Within rMS-RPBEl, MoCrP₄ (space group Cm) (remark: doubtful: it includes the strain energy of another functional's geometry) is found to have a ΔH_f of -0.39 eV/atom.
Al₂TeSe₄ (space group I4/m) was studied in r2SCAN+D3(BJ), where its ΔH_f equals -0.72 eV/atom.
Within r2SCAN+D3(BJ), Sc₄C₂F₃ (space group P3̄m1) is found to have a ΔH_f of -2.36 eV/atom.
Zn₃Si₂GeP₆ (space group C2) was studied in r2SCAN-L (remark: doubtful: it includes the strain energy of another functional's geometry), where its ΔH_f equals -0.30 eV/atom.
Within MS2, CdHg₂STe₂ (space group Cmc2₁) (remark: doubtful: it includes the strain energy of another functional's geometry) is found to have a ΔH_f of -0.25 eV/atom.
Within DFT (PBEsol), Rh₂In₂Sn (space group P3̄m1) is found to have a ΔH_f of -0.43 eV/atom.
Cu₃InTiSe₄ (space group P4̄3m) was studied in DFT (PBEsol), where its ΔH_f equals -0.40 eV/atom.
Within DFT-LDA, CoPS (space group P2₁/c) (remark: doubtful: it includes the strain energy of another functional's geometry) is found to have a ΔH_f of -0.81 eV/atom.
MgZnAg₄Si₂S₈ (space group Amm2) was studied in DFT (PBEsol), where its ΔH_f equals -0.56 eV/atom.
Within r2SCAN meta-GGA, CdSeO₄ (space group Pmn2₁) is found to have a ΔH_f of -1.00 eV/atom. As measured, CdSeO4 (phase not stated) has a formation enthalpy of -633 kJ/mol (single crystal, 298 K).
Hf₂MoGe₂ (space group P4/mbm) was studied in r2SCAN meta-GGA, where its ΔH_f equals -0.67 eV/atom.
Cs₂K₂HgSb₂ (space group R3̄m) was studied in TM (remark: doubtful: it includes the strain energy of another functional's geometry), where its ΔH_f equals -0.40 eV/atom.
Zr₃FeCu (space group C2/m) was studied in r2SCAN+rVV10 (remark: doubtful: it includes the strain energy of another functional's geometry), where its ΔH_f equals 0.00 eV/atom.
Pd₂AuCu₂ (space group C2/m) was studied in HSE06 hybrid DFT (remark: doubtful: it includes the strain energy of another functional's geometry), where its ΔH_f equals -0.18 eV/atom.
Within DFT-LDA, HfZrBiSb (space group P3̄m1) (remark: doubtful: it includes the strain energy of another functional's geometry) is found to have a ΔH_f of -0.44 eV/atom.
SiGeO4 (space group C2) was studied in r2SCAN meta-GGA, where its ΔH_f equals -2.39 eV/atom.
Within HSE06 hybrid DFT, Ni2Ga2Al (space group P-3m1) (remark: doubtful: it includes the strain energy of another functional's geometry) is found to have a ΔH_f of -0.56 eV/atom.
Within r2SCAN+rVV10, NbRhNi (space group Amm2) is found to have a ΔH_f of -0.36 eV/atom.
Within optPBE-vdW, TaNb₂Mo₉ (space group Immm) is found to have a ΔH_f of -0.10 eV/atom.
Within r2SCAN+rVV10, MgAg2Cu (space group I-4m2) is found to have a ΔH_f of -0.04 eV/atom.
Within r2SCAN meta-GGA, Ca3Sn5 (space group Cmcm) is found to have a ΔH_f of -0.55 eV/atom.
fluorite-type PtAl₂ was studied in r2SCAN meta-GGA, where its ΔH_f equals -0.97 eV/atom. Experimentally, it has a formation enthalpy of -252 kJ/mol, or -0.8706 eV/atom (quoted from the de Boer and Pretorius compilations).
Within OFR2, GeSiC (space group I4̄m2) (remark: doubtful: it includes the strain energy of another functional's geometry) is found to have a ΔH_f of 0.31 eV/atom.
Within r2SCAN meta-GGA, a two-dimensional structure of HfVS₂Te₂ (space group P2/m) (1-layer-thick film) (remark: doubtful: it includes the strain energy of another functional's geometry) is found to have a ΔH_f of -0.96 eV/atom.